Calculated properties

compound  symmetry  case  experimental value  theory  remark  result
Co$_3$NiAs$_3$S$_5$  R3, No. 146  -  -  GAM  -  D(E) averaged from about 0.4 eV below to about 0.4 eV above E$_F$ 0.540 states/eV per atom
MgZnSn$_6$O$_8$  -  two-dimensional (2D) nanosheet  -  HSEsol  doubtful  valence band maximum below the vacuum level 3.79 eV
AuAg$_2$  I4/mmm, No. 139  palladium-on-silver substitution, 1 in 18  -  PBEsol  doubtful  D(E) averaged from about 0.4 eV below to about 0.4 eV above E$_F$ 0.238 states/eV per atom
PbHfO$_3$  R-3c, No. 167  -  -  r2SCAN  -  median of the optical transition energies 6.869 eV
Ba$_2$CuO$_3$  Immm, No. 71  palladium-on-copper substitution, 1 in 5  -  LDA  -  D(E) averaged from about 0.4 eV below to about 0.4 eV above E$_F$ 0.140 states/eV per atom
Cs$_3$AuO (10-10) surface  P6$_3$/mmc, No. 194  20.1 Å film  -  MACE-MPA-0 (machine-learned potential)  -  E$_{surf}$ 0.07 J/m²
YZnNiGe$_2$ (100) surface  I-4m2, No. 119  8.0 Å film  -  LDA  -  D(E) averaged from about 0.2 eV below to about 0.2 eV above E$_F$ 0.538 states/eV per atom
ZrNbSb  Fmmm, No. 69  -  -  PBEsol  -  atomic volume 20.6 A^3/atom
ScBiO3  Pnma  -  ScBiO3 (C2): volume 13.73 Å³/atom (diffraction)  r2SCAN  -  atomic volume 13.1 A^3/atom
ScPbIO6  P312  (11-20) surface, 5.4 Å film  -  PBEsol  -  calculated bandgap 1.91 eV
PtAl  -  (110)-cut slab, about 9 Å thick, with In for the outermost Al  -  PBEsol  -  average nearest-neighbor distance 2.583 Å; height difference Δz between the highest and lowest atoms 7.409 Å; nearest-neighbor distance between a substituted site and the rest of the film 2.724 Å
YAu$_2$Ga$_2$ (100) surface  P4/nmm, No. 129  6.4 Å film  -  r2SCAN  -  average nearest-neighbor distance 2.676 Å; film thickness measured between the outermost atomic centers 5.405 Å; closest atom–atom distance 2.505 Å
Sr$_3$Pt$_4$Zn$_4$  C2/m, No. 12  -  -  r²SCAN+SOC  -  D(E) averaged from about 0.4 eV below to about 0.4 eV above E$_F$ 0.344 states/eV per atom
HgMnO3  R-3  neutral Hg vacancy, 40-atom cell  -  LDA+U  -  total spin moment per cell 1.902 μ_B; largest atomic spin magnetic moment 2.849 μ_B
SrThCl6  R-3  -  -  PET-OMat-S+D3(BJ) (machine-learned potential)  -  wavenumber of the lowest-lying optical phonon at the Brillouin zone centre (negative if imaginary) 47.56 cm^-1
Sn$_2$GeSi  Cm, No. 8  neutral oxygen interstitial defect, 24-atom cell  -  HSE06  doubtful: the average over energy may be far from the value at the Fermi level itself, and can even change the other way  D(E) averaged from about 0.4 eV below to about 0.4 eV above E$_F$ 0.013 states/eV per atom
TiPt$_2$Zn$_2$ (001) surface  C2/m, No. 12  8.8 Å film  -  r2SCAN  -  work function Φ 4.69 eV
Th$_2$S$_2$SeH$_2$  -  two-dimensional (2D) nanosheet  -  r²SCAN+D4  -  CBM depth below vacuum 4.38 eV
Sr3HfFe2O9  P-3m1  -  -  HSE06  -  magnetic moment 0.53 μB per atom
TlMnSbI$_6$ (11-20) surface  P312, No. 149  11.3 Å film  -  HSE06  -  CBM depth below vacuum 3.83 eV
Pd12In3Sn  P4/mmm  Ge substituting for In (site 1 of 2), 1 in 6  -  r²SCAN+D3(BJ)-ATM  -  D(E) averaged from about 0.4 eV below to about 0.4 eV above E$_F$ 0.632 states/eV per atom
MnIr$_2$Ga  Fm-3m, No. 225  chromium-on-manganese substitution, 1 in 8  -  BEEF-vdW  doubtful: it includes the strain energy of another functional's geometry  substitution energy 0.29 eV
CsRbZn$_2$P$_2$  P-3m1, No. 164  barium-on-cesium substitution, 1 in 4  -  rev-vdW-DF2  doubtful: it includes the strain energy of another functional's geometry  substitution energy -0.28 eV
Ba$_2$BiNbO$_6$  C2/m, No. 12  -  -  MACE-MPA-0 (machine-learned potential)  -  B$_0$ 126 GPa
MgPt$_2$Ga (11-20) surface  P6$_3$/mmc, No. 194  10.6 Å film  -  rev-vdW-DF2  -  calculated bandgap 0.00 eV
TaNbN2  P-62m  (10-10) surface, 5.9 Å film  -  r2SCAN  doubtful  D(E) averaged from about 0.2 eV below to about 0.2 eV above E$_F$ 0.589 states/eV per atom
YRh2PtB  P2/m  Hf substituting for Y, 1 in 6  -  HSEsol  -  D(E) averaged from about 0.4 eV below to about 0.4 eV above E$_F$ 0.254 states/eV per atom
FrYO2  P63/mmc  (11-20) surface, 8.9 Å film  -  r2SCAN  -  valence band maximum below the vacuum level 2.74 eV
SrCaRu$_2$O$_6$  Amm2, No. 38  hydrogen-on-oxygen substitution (site 2 of 4), 1 in 18  -  PBEsol  -  D(E) averaged from about 0.4 eV below to about 0.4 eV above E$_F$ 0.676 states/eV per atom
MnFeAl  P4/nmm, No. 129  -  -  MACE-MPA-0 (machine-learned potential)  -  isotropic shear modulus μ (Hill approximation) 84.52 GPa; Young's modulus (Voigt–Reuss–Hill average) 205.5 GPa; c$_{11}$ 177.4 GPa; c$_{12}$ 72.49 GPa; c$_{13}$ 97.79 GPa; c$_{33}$ 203.4 GPa
RuPS  P2$_1$/c, No. 14  tellurium-on-sulfur substitution, 1 in 12  -  HSE06  -  substitution energy 1.67 eV
MgCd$_4$O$_5$ (001) surface  I4/m, No. 87  6.9 Å film  -  HSE06  -  E$_{surf}$ 0.64 J/m²